Simulation summary

formula  symmetry  case  method  mean atomic volume [Å^3/atom]  experimental value
hexagonal niobium carbide  P-6m2  -  DFT (PBEsol)  11.3  NbC (Fm-3m): volume = 11.16 Å³/atom (diffraction)
orthorhombic Hf2SiGeO8  Imm2  -  LAK  10.7  -
alpha-lead tin fluoride  P4/nmm  -  rev-vdW-DF2  16.2  -
orthorhombic Y3TaO7  Cmcm  -  DFT (PBE)  13.4  Y3TaO7 (C2221): volume = 13.17 Å³/atom (diffraction)
full-Heusler MnPd2Ge  -  +1.5% biaxial strain in the (001) plane  CHGNet 0.3.0 (machine-learned potential)  15.1  -
trigonal copper indium diselenide  P3m1  +2% biaxial strain in the (0001) plane  vdW-DF-cx  25.8  unstrained CuInSe2 (I-42d): volume = 24.30 Å³/atom (293 K, diffraction)
orthorhombic WMoSiN  Pmm2  +1% uniaxial strain along [010]  PET-MAD-S 1.6 (machine-learned potential)  12.8  -
trigonal SrAl2Si2  P-3m1  -  SCAN  22.6  -